CaN4RuSr3 (P1)
functional: DFT-PBEsol
volume: 17.3 Å³ per atom

BaO8SSeSr (P3m1), (10-10) plane strained biaxially by +0.5%
functional: DFT-HSE06
computed band gap: 6.19 eV

CaPPd2Si (I4mm)
functional: DFT-PBEsol
basal-plane resistivity scaling figure of merit (ρ_0λ): 17.56 10⁻¹⁶ Ω m²
ρλ product along [001]: 10.79 10⁻¹⁶ Ω m²
ν_VRH: 0.333
longitudinal sound velocity v_l (polycrystalline): 5.463 km s⁻¹
transverse sound velocity v_t of the polycrystalline aggregate: 2.733 km s⁻¹
Debye temperature from elastic wave velocities: 358.1 K

Mg3Rh4Al (P4/mmm)
functional: BLYP
remark: doubtful: it includes the strain energy of another functional's geometry
heat of formation: -0.74 eV/atom

As2GaIn3Sb2 (Cm)
functional: DFT-r2SCAN
heat of formation: -0.28 eV/atom

Pt2Ta (Immm), at a pressure of 6 GPa
functional: EAM (force field)
remark: doubtful: it relaxed to a cell whose proportions differ from the given one's by over 8%
volume: 15.8 Å³ per atom
experimental value: Pt2Ta (Cmcm) at ambient pressure: volume = 15.90 Å³/atom (diffraction)

InZnGa6 (P4/mmm)
functional: DFT-PBEsol
volume: 18.3 Å³ per atom

V5Zn (Cmmm)
functional: DFT-r2SCAN
electronic density of states near the Fermi level (within about 0.2 eV): 1.013 states/eV per atom
ħω_p (directional average): 4.344 eV
direction-averaged ρλ: 8.554 10⁻¹⁶ Ω m²

Ag2BaMgO8V2 (P-3), +0.75% strain applied along the [1-100] axis
functional: HSE12s
remark: without LO-TO splitting
highest phonon wavenumber at q = 0 (without LO–TO splitting): 938 cm-1

LuAlCl6 (C2)
functional: rVV10
heat of formation: -2.07 eV/atom

Sc2HfN (Immm)
functional: DFT-r2SCAN
electronic density of states near the Fermi level (within about 0.2 eV): 0.740 states/eV per atom
mean carrier speed at the Fermi energy: 2.820 10⁵ m/s
ħω_p (directional average): 3.374 eV
direction-averaged ρλ: 14.04 10⁻¹⁶ Ω m²

AlBaCu2 (P6_3/mmc)
functional: DFT-HSE06
heat of formation: -0.22 eV/atom